When sodium zinc antimonide (100) (P4/nmm) (film 11.0 angstroms in thickness) is calculated with PBEsol, the surface energy is 0.43 J/m2.
When wollastonite (CaSiO3) (P-1) is calculated with r2SCAN, the lattice constant a is 7.090 Å, the lattice constant b is 7.329 Å and the lattice constant c is 7.939 Å.
When B2NP (P3m1) is calculated with PET-OMAD-S (machine-learned potential), the volume is 8.7 Å³/atom.
When V_In⁰ in ordered InSb₀.₇₅As₀.₂₅ (P-43m) (32-atom cell, μi = μi(pure element)) is calculated with SevenNet-l3i5 (machine-learned potential), the formation energy is 1.08 eV.
We ran PBE+D3 on ordered K₀.₂₅Na₀.₇₅In₀.₅Al₀.₅ (P-4m2) and found that its density of states within about 0.4 eV of the Fermi level is 0.217 states/eV per atom.
When Zn_Al (next to 6 Al and 6 Ti) in HfGa2-type TiAl₂ (1 of 16 replaced) is calculated with r2SCAN (remark: doubtful: it includes the strain energy of another functional's geometry), the substitution energy is 0.33 eV.
We ran PBEsol on CoNiCu (110) (I4mm) (film 5.2 angstroms in thickness) and found that its work function is 4.88 eV.
When ordered Ge₀.₅SiSn₀.₅C (P3m1) is calculated with PBEsol, the density of states within about 0.4 eV of the Fermi level is 0.125 states/eV per atom.
When indium disilicate (110) (C2/m) (film 10.5 angstroms in thickness) is calculated with SevenNet-l3i5 (machine-learned potential), the surface energy is 0.78 J/m2.
When ordered Mo₀.₅W₀.₅S₂ (C2/m) is calculated with r2SCAN (remark: doubtful: it includes the strain energy of another functional's geometry), the formation energy is -0.96 eV/atom.
We ran PBE+D3(BJ) on a nanosheet of HfTaSe₄ (P2/m) (1-layer) and found that its mean distance to the nearest neighbour is 2.619 Å, its height between the outermost atoms is 3.276 Å, its lattice constant a is 3.576 Å and its lattice constant b is 6.220 Å.
When BaAgAs (11-20) (P6₃/mmc) (film 6.8 angstroms in thickness) is calculated with HSE06+D3(BJ), the ionization energy is 3.91 eV.
When Co2PtAl (I4/mmm) is calculated with PET-OMat-S (machine-learned potential), the formation energy is -0.36 eV/atom.
When a (010)-cut slab of ordered NbAs₁.₅P₀.₅ (thickness: approx. 8 Å, indexing: ordered cell, substitution: Bi for outermost As) is calculated with PBEsol, the work function is 4.24 eV.
As measured, PbTe0.5Se0.5 (alloy, Fm-3m) has a band gap of 0.3 eV (300 K, optical gap). When ordered PbTe₀.₅Se₀.₅ (P4/mmm) is calculated with rev-vdW-DF2, the theoretical band gap is 0.00 eV.
Experimentally, undoped SiC (6H, P63mc) has a band gap of 2.9 eV (300 K, indirect). We ran HSE06@PBE on V_C⁰ (site 1 of 3) in 6H-silicon carbide (48 atoms per supercell) and found that its theoretical widest gap near the Fermi level is 1.411 eV and its theoretical gap between filled and empty levels is 0.438 eV.
Experimentally, GaP (cubic, F-43m) has an electron affinity of 4 eV. We ran revPBE+D3 on wurtzite gallium phosphide (10-10) (film 6.7 angstroms in thickness) and found that its electron affinity is 3.56 eV.
When Zn₂TiSnO₆ (R3) is calculated with rigid-ion Morse (force field), the volume is 10.6 Å³/atom.
When the (100) surface of ZrOSe (P4/nmm) (9.1 Å film) is calculated with HSE06@PBE, the theoretical smallest direct gap is 2.017 eV.
We ran PBEsol on ordered AlAs₀.₂₅Sb₀.₇₅ (P-43m) and found that its birefringence (extraordinary less ordinary index) is 0.000.
When a sheet of CrBr3 (R-3) (1 layer) is calculated with PBEsol, the largest spin moment on one atom is 2.766 μB.
We ran PBEsol on Hf₂Ti₂AuZn (Cm) and found that its formation energy is -0.29 eV/atom.
In the lab, unstrained TiSe2 (1T, normal (high-temperature) phase, P-3m1) shows a = 3.527, c = 5.994 Å. We ran PBE+D3(BJ) on 1T-TiSe2 (P-3m1) (under -3.6% of biaxial strain in the (0001) plane) and found that its lattice constant a is 3.357 Å and its lattice constant c is 5.999 Å.
We ran LDA on Zn_Si in Co₃NiSi₈ (Pm-3m) (1 of 16 replaced) (remark: doubtful: it includes the strain energy of another functional's geometry) and found that its substitution energy is 1.11 eV.
We ran PBE+D3(BJ) on InVSe₄ (Pmn2₁) and found that its volume is 22.0 Å³/atom.
We ran revPBE on Cd substituting for Al (site 1 of 3) in Ag2Al5 (R-3m) (20% Cd) and found that its density of states within about 0.4 eV of the Fermi level is 0.336 states/eV per atom.
When Sn_Ti (site 1 of 2) in Ti₂HfCN₂ (Imm2) (1 of 10 replaced) is calculated with PBEsol, the density of states within about 0.4 eV of the Fermi level is 0.335 states/eV per atom.
We ran PBEsol on a (111) film of CoSi2 (about 9 Å thick) and found that its work function is 5.24 eV.
We ran r2SCAN on ordered In₀.₅Ga₀.₅P₀.₇₅As₀.₂₅ (Pmm2) (remark: doubtful) and found that its mean electronic relative permittivity is 10.25 and its long-wavelength refractive index (mean over directions) is 3.202.
We ran PBE on Alᵢ⁰ in ordered Ga₀.₇₅Al₀.₂₅P₀.₅As₀.₅ (P3m1) (32 atoms per supercell) and found that its theoretical widest gap near the Fermi level is 0.841 eV and its theoretical gap between filled and empty levels is 0.000 eV.
We ran PBEsol on lithium bismuthate (R-3c) and found that its volume is 12.0 Å³/atom.
When the (10-10) surface of ScHfSi (P63/mmc) (16.1 Å film) is calculated with PBEsol, the work function is 3.44 eV.